Simulation summary

| compound | space group | case | expt. | theory | remark | result |
|---|---|---|---|---|---|---|
| potassium yttrium tin oxide (KYSn2O6) | Amm2, #38 | at 7.5 GPa | - | GLLB-SC | - | computed smallest valence-to-conduction band gap at the same k-point 4.911 eV |
| thorium cobalt germanide (ThCo2Ge2) | P4/nmm, #129 | FM | - | PBEsol | doubtful | max. atomic spin moment ms 0.223 μB |
| Ti | P6/mmm, #191 | - | - | GFN1-xTB (tight binding) | - | lowest zone-centre optic mode frequency (negative when imaginary) -35.09 1/cm |
| MgCdSiGeO6 | R3 | +0.75% biaxial strain in the (0001) plane | - | PBE | - | energy difference ΔE with respect to the unstrained lattice 1.421 meV atom⁻¹; average in-plane stress (σxx + σyy)/2 (tensile > 0) 3.217 GPa |
| Ni7Al2Ga2 | P-6m2 | -1% biaxial strain in the (0001) plane | - | PET-OMat-S (machine-learned potential) | - | atomic volume 12.2 A^3/atom |
| Sc2InN3 | P4/mmm | - | - | r2SCAN | - | single-crystal elastic constant C33 338.8 GPa; single-crystal elastic constant C44 150.4 GPa; ν_VRH 0.223; polycrystalline longitudinal sound velocity 8.177 km s⁻¹; S-wave velocity of the polycrystalline material 4.882 km s⁻¹; θD^el 706.1 K |
| Ti-Mo-Al-Co compound TiMo2AlCo8 | P3m1, #156 | - | - | PBEsol | - | electronic density of states near the Fermi level (within about 0.4 eV) 1.418 states/eV per atom; spin polarisation near the Fermi level -4.79 %; max. atomic spin moment ms 0.845 μB |
| Mn3PbSO8 | Fdd2 | - | - | r2SCAN | - | max. atomic spin moment ms 4.420 μB |
| ZrGeO4 | I-4m2, #119 | - | - | PBE | - | single-crystal elastic constant C13 121.3 GPa; single-crystal elastic constant C33 230.9 GPa; single-crystal elastic constant C44 37.53 GPa; ν_VRH 0.356; polycrystalline longitudinal sound velocity 6.841 km s⁻¹; S-wave velocity of the polycrystalline material 3.231 km s⁻¹ |
| In2BN3 | Cmc21, #36 | - | - | PET-OMAD-S+D3(BJ) (machine-learned potential) | - | K0 194 GPa |
| AgNO2 | Imm2 | - | volume = 14.10 Å³/atom (diffraction) | rev-vdW-DF2 | - | atomic volume 13.4 A^3/atom |
| tantalum oxide (Ta2O5) | Cmmm, #65 | +1% (001) biaxial strain, out-of-plane dimension fixed | unstrained Ta2O5 (Amm2): band gap = 4.0 eV (powder, diffuse reflectance) | HSE06@PBE | - | computed smallest valence-to-conduction band gap at the same k-point 4.566 eV |
| ZrSi5C3Ge3 | Pm, #6 | at 4 GPa | - | PBEsol | - | atomic volume 14.8 A^3/atom |
| ordered Ga0.75Al0.25As | P3m1, #156 | - | - | GFN1-xTB (tight binding) | - | atomic volume 23.4 A^3/atom |
| Ru | - | at 4 GPa | Ru (P63/mmc) at ambient pressure: volume = 13.55 Å³/atom (diffraction) | GFN1-xTB (tight binding) | - | atomic volume 13.8 A^3/atom |
| In5BN6 | Cm | - | - | PBE | - | lowest zone-centre optic mode frequency (negative when imaginary) 84.75 1/cm |